Computed values

r2SCAN gives tetragonal CrIr₂Ag in No. 123 a maximum local magnetic moment of 3.13 μ_B, a volume magnetization μ_0M of 0.37 T, an absolute spin polarisation at the Fermi level of 51 % and a ferromagnetic stabilization energy relative to the lowest competing magnetic order of 61 meV per magnetic atom.
r2SCAN predicts that trigonal NiAl₃Ge₃ in No. 156 has a formation enthalpy of -0.19 eV atom⁻¹.
r²SCAN+rVV10 predicts that tetragonal MgSn₂As₂ in No. 141 has an O₂ mass uptake (step 1) of 2.3 %.
r²SCAN+rVV10 gives hexagonal ZrW₂O₇ in No. 186 a magnetization M of 0.00 Bohr magnetons per atom.
HSE06 gives orthorhombic holmium oxychloride (HoOCl) in No. 59 (remark: 4f levels left out) a theoretical E_gap of 6.53 eV.
r²SCAN+rVV10 predicts that monoclinic AuZn₂Bi in No. 11 has a formation enthalpy of -0.12 eV atom⁻¹.
r²SCAN+U predicts that wurtzite MnO in P63mc has a volume of 13.3 Å³ per atom. As measured, MnO (P63mc) has a volume of 13.26 Å³/atom (diffraction).
r2SCAN gives orthorhombic dysprosium orthoferrite (DyFeO₃) in No. 62 (remark: 4f moments left out) a magnetization M of 0.00 Bohr magnetons per atom.
r²SCAN+U predicts that tetragonal SrMn₃O₄ in No. 121 has a formation enthalpy of -2.17 eV atom⁻¹.
r²SCAN+DMFT at 600 K with a fixed double counting predicts that monoclinic CrCo₃P₂ in No. 11 (double counting: fixed, bands: r2scan, kelvin: 600) has a relative DMFT spectral weight of the magnetic ions at the poorer gap edge (taken as 0 for no gap or a gap set by a wide band) of 0.00 %.
r²SCAN+rVV10 gives triclinic Ga₃P₄ in No. 1 a theoretical density of 3.94 g/cm^3, a decomposition energy (negative if stable) of 46 meV per atom and an atomization energy per atom of 3.72 eV atom⁻¹.
r2SCAN gives BaZnTi2N4 in P-62c a magnetization M of 0.00 Bohr magnetons per atom.
r²SCAN+rVV10 predicts that tetragonal RbMnP in No. 129 has a formation enthalpy of -0.66 eV atom⁻¹.
r2SCAN predicts that tetragonal TiNi₅Ge in No. 107 has a theoretical density of 8.55 g/cm^3, a decomposition energy (negative if stable) of 29 meV per atom, an atomization energy per atom of 4.91 eV atom⁻¹ and a density of states at the Fermi level of 0.36 per eV per atom.
r²SCAN+U predicts that trigonal Pt₂CrTiO₆ in No. 157 has a theoretical density of 8.90 g/cm^3, a decomposition energy (negative if stable) of 80 meV per atom and a density of states at the Fermi level of 0.12 per eV per atom.
r²SCAN+rVV10 gives trigonal TeSe₂ in No. 164 a theoretical density of 5.76 g/cm^3 and an atomization energy per atom of 2.64 eV atom⁻¹.
r²SCAN+rVV10 predicts that orthorhombic MgHg₂Se₃ in No. 44 has a theoretical density of 6.56 g/cm^3, a decomposition energy (negative if stable) of 36 meV per atom and an atomization energy per atom of 2.52 eV atom⁻¹.
r²SCAN+rVV10 gives triclinic MnGaAlTe₄ in No. 2 a bulk modulus of 19 GPa.
r2SCAN gives monoclinic Ba₂CuO₂(BO₃) in No. 4 a formation enthalpy of -2.37 eV atom⁻¹.
r2SCAN gives K2Ba4Hf4RuOsO18 in P2/m a maximum local magnetic moment of 1.54 μ_B, a volume magnetization μ_0M of 0.00 T and a ferromagnetic stabilization energy relative to the lowest competing magnetic order of -55 meV per magnetic atom.
r2SCAN predicts that CuSc2TaN4 in Pbcn has a formation enthalpy of -1.48 eV atom⁻¹.
DFT (HSE06) gives orthorhombic Cu₂MnGeO₄ in No. 31 (start: HSE06) a HSE06 generalized Kohn–Sham gap underlying the G₀W₀ calculation of 1.18 eV.
r2SCAN predicts that BaCr5Fe3 in P4/nmm (remark: the magnetic order is undecided) has a maximum local magnetic moment of 3.33 μ_B, a volume magnetization μ_0M of 0.24 T and an absolute spin polarisation at the Fermi level of 15 %.
r²SCAN+rVV10 predicts that orthorhombic Ba₃BiAs in No. 63 has a modulus of rigidity of 12 GPa and an elastic modulus (E) of 31 GPa.